DFT results

1. thallium arsenic selenide (Tl$_{3}$AsSe$_{3}$) (R3m, No. 160): DFT (r2SCAN) (remark: doubtful) longest Tl–X distance (X = first-shell neighbor) 4.021 angstrom
2. CaMgH$_{4}$ (P2$_{1}$/m, No. 11), -2.25% (010) biaxial strain, out-of-plane dimension fixed: WC computed bandgap 2.09 eV
3. berlinite aluminum phosphate, under 15 GPa: hybrid DFT (HSE06) computed bandgap 8.10 eV [measured: AlPO4 (phase not stated) at ambient pressure: optical gap 8.1 eV]
4. AlW$_{6}$ (Fmmm, No. 69): PET-OMAD-S (machine-learned potential) softest optical mode frequency at q = 0 (negative if unstable) -49.62 cm-1
5. ordered BiPSe$_{0.5}$TeS$_{1.5}$, two-dimensional structure: PBE0@PBE computed bandgap 2.10 eV
6. Mg$_{2}$In$_{2}$O$_{5}$ (C2/m, No. 12): PBE0@PBE computed bandgap 4.07 eV
7. Cu$_{2}$In$_{5}$ (I4/mmm, No. 139): PBE+D3(BJ) computed bandgap 0.00 eV
8. selenium (Se) (Pm-3m, No. 221): DFT-LDA DOS within ~0.2 eV of E$_{F}$ 0.474 states/eV per atom, average Fermi velocity 16.61 10⁵ m/s, energy difference ΔE with respect to the P3221 phase 72.14 meV per atom
9. Ti$_{2}$VSe$_{3}$Te$_{3}$ (P3m1, No. 156): DFT (PBE) DOS within ~0.2 eV of E$_{F}$ 0.501 states/eV per atom, spin polarization near the Fermi level 28.73 %, highest spin moment of any atom 1.522 μB
10. ordered InP$_{0.8}$As$_{0.2}$ (Cm, No. 8): DFT (r2SCAN) computed bandgap 0.81 eV
11. CsCl-type cesium bromide: PET-OMAD-S (machine-learned potential) (remark: without LO-TO splitting) highest optical phonon frequency at Γ 67 cm-1 [measured: highest zone-centre phonon 76.39 cm⁻¹ (measured phonon dispersion)]
12. ordered Sn$_{0.5}$GeSi$_{1.5}$N$_{4}$ (Pm, No. 6): PET-OMAD-S (machine-learned potential) (remark: without LO-TO splitting) highest optical phonon frequency at Γ 950 cm-1
13. IrSi (F-43m): DFT (PBEsol) ΔH$_{f}$ -0.09 eV per atom [measured: IrSi (Pnma): formation enthalpy -128.8 kJ/mol (powder, high-temperature direct synthesis calorimetry)]
14. GaAl$_{2}$Sb$_{3}$ (I-4m2, No. 119): GLLB-SC computed bandgap 1.29 eV
15. ordered NiGe$_{0.25}$Si$_{0.75}$ (P2$_{1}$, No. 4): optB88-vdW average volume per atom 12.8 Å³ per atom
16. Ge$_{2}$NCl, two-dimensional structure, +2% equibiaxial in-plane strain: SCAN IP 4.86 eV